First-principles data

- K2Hg3Pb2S8 (No. 5): PET-OMat-S (machine-learned potential) volume per atom 31 Å³/atom
- rhodochrosite (manganese carbonate), +2% biaxial strain parallel to (10-10), zero out-of-plane strain: MACE-MPA-0 (machine-learned potential) energy relative to the unstrained structure 5.663 meV per atom, average of the two in-plane principal stresses (tension taken as positive) 3.935 GPa
- tetratantalum hafnium pentacarbide (No. 71), uniaxial strain ε = +1% along [001]: PBEsol electronic density of states near the Fermi level (within about 0.2 eV) 0.272 states/eV per atom
- AlGa3Bi4 (No. 215): PET-OMAD-S (machine-learned potential) (remark: without LO-TO splitting) highest Γ-point phonon frequency 270 1/cm
- PZT 50/50 (No. 25), (010) biaxial strain, ε = +2.4%: PET-MAD-S 1.6 (machine-learned potential) volume per atom 14 Å³/atom
- beta′-AgZn (Pm-3m): r2SCAN Poisson's ratio (Voigt–Reuss–Hill average) 0.382
- Ga2SeS, 2D sheet: r2SCAN (remark: doubtful) electron affinity 3.7 eV
- rock-salt TlBr (Fm-3m): PBE Voigt–Reuss–Hill shear modulus 6.48 GPa, polycrystalline Young's modulus (Hill) 17.19 GPa, elastic stiffness c11 34.99 GPa, elastic stiffness c12 7.10 GPa, elastic stiffness c44 3.66 GPa [expt.: TlBr (Pm-3m): shear modulus = 8.8 GPa, Young's modulus = 24 GPa]
- Nb3VC3Si (No. 156), uniaxial strain ε = -2% along [1-100]: r2SCAN volume per atom 12 Å³/atom
- antimony (No. 225): PBE volume per atom 27 Å³/atom [expt.: volume = 24.49 Å³/atom (diffraction)]
- Ni2InBi (P4mm), at 12 GPa: PBEsol electronic density of states near the Fermi level (within about 0.2 eV) 0.385 states/eV per atom, Fermi-surface average of vF 5.704 10⁵ m/s
- GaInAsBi (No. 160): PBE lowest optical phonon frequency at Γ (imaginary shown as negative) 35.16 1/cm
- hafnium ditelluride (No. 164): LDA electronic density of states near the Fermi level (within about 0.2 eV) 0.304 states/eV per atom, Fermi-surface average of vF 5.532 10⁵ m/s
- wurtzite GaSb (P63mc), at 1 GPa: PET-MAD-S 1.6 (machine-learned potential) volume per atom 28 Å³/atom
- Pb3HgSnS5 (I4mm), at 2 GPa: PBEsol ΔV/V0 -3.178 %
- Sn4S7Se (P3m1), +4.5% uniaxial strain along [0001]: HSE06 calculated band gap 1.2 eV
- CoAgCu2 (No. 25): LDA net magnetic moment μ 0.4 μ_B/atom
- FeCo2Ni (No. 99): PET-OMat-S (machine-learned potential) Voigt–Reuss–Hill shear modulus 80.25 GPa, polycrystalline Young's modulus (Hill) 207.2 GPa, elastic stiffness c11 315.1 GPa, elastic stiffness c12 41.84 GPa, elastic stiffness c13 130.7 GPa, elastic stiffness c33 249.5 GPa
- Ba2ZnBi2 (Ibam): PBE (remark: doubtful: the gap is so narrow that the bands may be crossed or inverted) calculated band gap 0.1 eV
- GaIn6P7 (No. 160), (0001) biaxial strain, ε = -0.8%: PBEsol relative change in the (0001) interplanar spacing 0.480 %
- Ge5SiN8 (I-4), -1.2% biaxial strain in the (001) plane: PBEsol (remark: doubtful) orientationally averaged effective hole mass (harmonic average) 1.415 m_e
- W3MoSe7Te (No. 156), uniaxial strain ε = +1% along [1-100]: GFN1-xTB (tight binding) volume per atom 19 Å³/atom
- HfZrTiN3 (No. 156): AM05 electronic density of states near the Fermi level (within about 0.2 eV) 0.329 states/eV per atom
- HfZrGe2O8 (No. 82), (001) biaxial strain, ε = -2%: SevenNet-0 (machine-learned potential) energy relative to the unstrained structure 11.47 meV per atom, average of the two in-plane principal stresses (tension taken as positive) -8.716 GPa
- Si3N2O3 (Cmc21): MACE-MPA-0 (machine-learned potential) lowest optical phonon frequency at Γ (imaginary shown as negative) 140.7 1/cm
- Co2WMoO8 (No. 3), uniaxial strain ε = -2.4% along [100]: PBE volume per atom 11 Å³/atom
- Ru2Ir5Co5 (No. 156): PBEsol (remark: doubtful) electronic density of states near the Fermi level (within about 0.4 eV) 1.179 states/eV per atom
- Nb2TiWO8 (Cm), +0.75% uniaxial strain along [001]: PBEsol volume per atom 12 Å³/atom
- RbSrInP2 (No. 115): PBEsol formation energy -0.4 eV/atom
- FeBr2, sheet, on the lattice of FeCl2: PBE mean nearest-neighbor separation 2.583 Å, vertical distance between the top and bottom atoms 3.175 Å, average nearest-neighbor distance at the 3-coordinate Br site 2.583 Å
- YbCrMnBi2 (No. 156), (0001) biaxial strain, ε = +2%: PET-OMat-S (machine-learned potential) (remark: doubtful: it relaxed to a cell whose proportions differ from the given one's by over 8%) energy relative to the unstrained structure 2.980 meV per atom, average of the two in-plane principal stresses (tension taken as positive) 0.812 GPa
- La2BiF2Cl (No. 99): r2SCAN volume per atom 23 Å³/atom